KWTe₂ (space group P1̄, No. 2) by r2SCAN+rVV10 → net magnetic moment μ 0.00 μ_B/atom
Ca3Sc8In3Se8S8 (space group R-3m) by r2SCAN+rVV10 → E_f -1.89 eV per atom
Hf₃Ti₃C₂N₃ (space group P2₁/m, No. 11) by r²SCAN → net magnetic moment μ 0.00 μ_B/atom
KInS₂ (space group C2/c, No. 15) by HSE06+D3 → volume per atom 26.7 Å³/atom; vs experiment: volume = 27.91 Å³/atom (diffraction)
CsTa₈Si₂Te₈ (space group P422, No. 89) by r2SCAN+rVV10 → mean surface energy of the equilibrium morphology 0.24 J m⁻², fraction of the Wulff shape covered by the predominant {hkl} family 62 %, degree of flatness of the equilibrium particle shape 1, Wulff shape elongation 7.44, particle sphericity from the Wulff construction 0.64, formation energy E_f of 5 nm NPs -0.583 eV per atom
Hf2AuC (space group P4/nmm) by r²SCAN → net magnetic moment μ 0.00 μ_B/atom
Ni₄C (space group Pmma, No. 51), (0 0 1) slab, slab: large by RPBE → DFT-RPBE adsorption energy E_ads of H -0.25 eV, *CO adsorption energy ΔE from RPBE -0.74 eV, difference in adsorption energy (H minus CO) calculated with the RPBE functional 0.49 eV
NaHoCd₂O₄ (space group Cmmm, No. 65) by r²SCAN (remark: 4f moments left out) → net magnetic moment μ 0.00 μ_B/atom
Pd₂IO₃F₃ (space group P31m, No. 157) by a learned potential, on a structure that the potential relaxed and DFT didn't → equilibrium volume V0 from ML force field relaxation only (no DFT relaxation) 13.22 Å³/atom, formation energy from a machine-learning potential on its own relaxed structure without DFT relaxation -0.755 eV per atom, energy relative to competing phases from a machine-learning potential, on a geometry optimized with the potential but not with DFT 176 meV per atom
TlZr₂AsSe₂ (space group P6̄m2, No. 187) by r2SCAN+rVV10 → ρ 7.10 g/cm3, energy above the convex hull of competing phases 29 meV per atom, cohesive energy of the solid 5.03 eV per atom, density of states at the Fermi level 0.39 per eV per atom
NbVO₅ (space group P2₁/m, No. 11) by r2SCAN+rVV10 → E_f -2.64 eV per atom
Sc4CO3 (space group I4/mmm) by r²SCAN → ρ 4.37 g/cm3, energy above the convex hull of competing phases 3 meV per atom, cohesive energy of the solid 6.75 eV per atom, density of states at the Fermi level 0.27 per eV per atom
NiZr(BO₃)₂ (space group R3̄, No. 148) by r2SCAN+U → E_f -2.73 eV per atom
Sc4Co4Ge7 (space group I4/mmm) by r²SCAN → ρ 6.78 g/cm3, energy above the convex hull of competing phases -9 meV per atom, cohesive energy of the solid 4.71 eV per atom, density of states at the Fermi level 0.51 per eV per atom
CsCa₂SmCu₈Si₆As₂ (space group P4/mmm, No. 123) by r²SCAN (remark: 4f moments left out) → net magnetic moment μ 0.00 μ_B/atom
CaLa3Al6Th2O18 (space group P321), (01-11) surface by r2SCAN+U → surface energy 1.34 J m⁻²
Na₂BiInS₄ (space group P2/c, No. 13) by r2SCAN+rVV10 → B0 51 GPa
CsCeZnS₃ (space group Cmcm, No. 63) by r²SCAN → shear elastic modulus 14 GPa, elastic modulus 36 GPa
GdLu7Mo12O48 (space group P1) by r²SCAN (remark: the magnetic order is undecided) → max. atomic moment 6.85 μB, net magnetization 0.07 T, ferromagnetic stabilization energy relative to the lowest competing magnetic order 0.0 meV per magnetic atom
LaGa₂ (space group P6/mmm, No. 191) by r²SCAN → B0 73 GPa
Be2Si2As3P (space group C2) by HSE → valence band complexity factor Nv*K* from HSE06 1.5, HSE06 hole effective mass along the lightest direction 0.32 mₑ, HSE06 hole effective mass along the heaviest direction 0.60 mₑ, smallest HSE06 direct gap between the top two valence bands near the band edge 0.01 eV, assured hole complexity factor calculated with the HSE06 hybrid functional 1.5, assured m*_DOS,h (HSE06) 0.54 mₑ
Li₂Ni₃₁O₃₂ (space group P3̄m1, No. 164) by r2SCAN+U → volume per atom 9.1 Å³/atom
ZrTaOs₂ (space group Fm3̄m, No. 225), (2 1 1) slab by r2SCAN+rVV10 → work function 4.01 eV
CaCuGa₆ (space group P4/mmm, No. 123) by r2SCAN+rVV10 → volume per atom 18.0 Å³/atom
LaCoSi (space group P4/nmm, No. 129) by GGA-PBEsol → B0 59 GPa
V5Te6 (space group C2/m) by r2SCAN+rVV10 → E_f -0.57 eV per atom
TaRu2Zn (space group Fm-3m) by r²SCAN → E_f -0.40 eV per atom
Ca₆MgGa₅ (space group Cmmm, No. 65) by r²SCAN → B0 39 GPa
MnTiN₂ (space group P4/nmm, No. 129), (0 0 1) slab, slab: large by BEEF-vdW, on RPBE's structures → H adsorption energy (BEEF-vdW) 0.06 eV, E_ads of OH (BEEF-vdW) 0.07 eV, difference in adsorption energies (H minus OH) at the BEEF-vdW level -0.01 eV
Mg₁₆Al₁₃ (space group I4̄3m, No. 217), (3 1 0) slab by r²SCAN → work function 3.83 eV
beta-nickel sulphide by r²SCAN → ρ 5.40 g/cm3, energy above the convex hull of competing phases 36 meV per atom, cohesive energy of the solid 4.24 eV per atom, density of states at the Fermi level 0.33 per eV per atom; vs experiment: density = 5.5 g/cm³ (millerite, given as specific gravity), cohesive energy = 4.12 eV per atom (millerite)
LiIrAsP (space group P6₃mc, No. 186), (101̄2) slab by r²SCAN → surface energy 0.99 J m⁻²